With PBE, we obtain for K4CoSb2 (space group C222_1, No. 20) an atomic volume of 39 Å³ per atom.

With PET-OMAD-S (machine-learned potential), we obtain for wurtzite BeTe an atomic volume of 22 Å³ per atom.

Calculations on Ba3WS6 (space group Fm-3m, No. 225) (at 1.5 GPa) with PBEsol yield an atomic volume of 27 Å³ per atom.

Calculations on 2H-WSe2 (uniaxially strained by -1.2% along [0001]) with MACE-MPA-0+D3(BJ) (machine-learned potential) yield an atomic volume of 20 Å³ per atom. When unstrained WSe2 (P63/mmc) is measured, the volume is 20.26 Å³/atom (diffraction).

Calculations on BiGaSe2Te (space group R3m, No. 160) with r2SCAN+D3(BJ)-ATM yield an atomic volume of 27 Å³ per atom.

Calculations on ZnSnO2 (space group P4mm, No. 99) with SevenNet-0+D3(BJ) (machine-learned potential) yield an atomic volume of 15 Å³ per atom.

With MACE-MPA-0+D3(BJ) (machine-learned potential), we obtain for Pb2ZrTiO6 (space group R3m, No. 160) an atomic volume of 14 Å³ per atom.

With PBEsol, we obtain for Ga7InP8 (space group P3m1, No. 156) an atomic volume of 21 Å³ per atom.

With MACE-MPA-0 (machine-learned potential), we obtain for Ba3SrSn4O12 (space group Pmm2, No. 25) (uniaxially strained by -1.2% along [100]) an atomic volume of 14 Å³ per atom.

Calculations on Zr2TiN3 (space group Immm, No. 71) with PET-OMat-S (machine-learned potential) yield an atomic volume of 11 Å³ per atom.

Calculations on LaLuY2O6 (space group I-42m, No. 121) with SevenNet-l3i5 (machine-learned potential) yield an atomic volume of 15 Å³ per atom.

With RPBE, we obtain for rocksalt SnS an atomic volume of 26 Å³ per atom. Experimentally, it has a volume of 24.39 Å³/atom (diffraction).

With r2SCAN+D4, we obtain for In2PAs (space group I-42d, No. 122) (uniaxially strained by +1.5% along [001]) an atomic volume of 27 Å³ per atom.

With PBEsol, we obtain for CdSnSi2O6 (space group C2/c) (-1.2% biaxial strain in the (001) plane) an atomic volume of 13 Å³ per atom.

Calculations on Nb2CN (space group R-3m) with PBEsol yield an atomic volume of 11 Å³ per atom.

Calculations on Cd2SeTe (space group R3m) (+2.4% biaxial strain in the (0001) plane) with PBE yield an atomic volume of 34 Å³ per atom.

With MACE-MPA-0 (machine-learned potential), we obtain for Ga3AlP3As (space group Cm, No. 8) (biaxial ε∥ = -1.5%, (010) plane) an atomic volume of 21 Å³ per atom.

Calculations on ZrNb7N8 (space group C2/m, No. 12) (biaxial ε∥ = +2%, (010) plane) with PBE yield an atomic volume of 11 Å³ per atom.

With LDA, we obtain for PtS2 (space group P-3m1) (+3% uniaxial strain along [1-100]) an atomic volume of 17 Å³ per atom. As measured, unstrained PtS2 (P-3m1) has a volume of 18.26 Å³/atom (diffraction).

With MACE-MPA-0 (machine-learned potential), we obtain for WC-type NbN (space group P-6m2) (at 3 GPa) an atomic volume of 11 Å³ per atom. When NbN (P-6m2) at ambient pressure is measured, the volume is 10.44 Å³/atom (diffraction).

Calculations on Li2TaNbSe6 (space group R-3, No. 148) with SevenNet-l3i5 (machine-learned potential) yield an atomic volume of 22 Å³ per atom.

Calculations on body-centered cubic Ni (at 10 GPa) with PET-MAD-S 1.6 (machine-learned potential) yield an atomic volume of 10 Å³ per atom. Experimentally, Ni (Fm-3m) at ambient pressure has a volume of 10.94 Å³/atom (diffraction).

Calculations on SbF3 (space group Fm-3m, No. 225) with PBEsol yield an atomic volume of 11 Å³ per atom. Measurements on SbF3 (Ama2) find a volume of 16.76 Å³/atom (diffraction).

With PBE, we obtain for rocksalt LuTe an atomic volume of 28 Å³ per atom. In the lab, it shows a volume of 26.48 Å³/atom (diffraction).

With PET-OMAD-S (machine-learned potential), we obtain for WMo (space group C2/m, No. 12) an atomic volume of 16 Å³ per atom.

With PBEsol+U, we obtain for tetragonal MoO2 an atomic volume of 11 Å³ per atom. Experiment gives it a volume of 11.02 Å³/atom (diffraction).

With EAM (force field), we obtain for PtNi4 (space group R-3m, No. 166) (biaxial ε∥ = +1%, (0001) plane) an atomic volume of 12 Å³ per atom.

Calculations on CsAgO (space group I4/mmm) with PBEsol yield an atomic volume of 26 Å³ per atom. As measured, CsAgO (I4/mmm) has a volume of 26.96 Å³/atom (diffraction).

Calculations on MoReTe4 (space group P-6m2, No. 187) with LDA yield an atomic volume of 24 Å³ per atom.

With MEAM (force field), we obtain for B2 FeAl (biaxial ε∥ = -1.2%, (001) plane) an atomic volume of 12 Å³ per atom. In the lab, unstrained FeAl (Pm-3m) shows a volume of 12.32 Å³/atom (diffraction).

With RPBE, we obtain for BaSrTi2O6 (space group P4mm, No. 99) an atomic volume of 13 Å³ per atom.

Calculations on beta-Co (spin-paired calculation) with SCAN yield an atomic volume of 10 Å³ per atom. Measurements on Co (Fm-3m) find a volume of 11.17 Å³/atom (diffraction).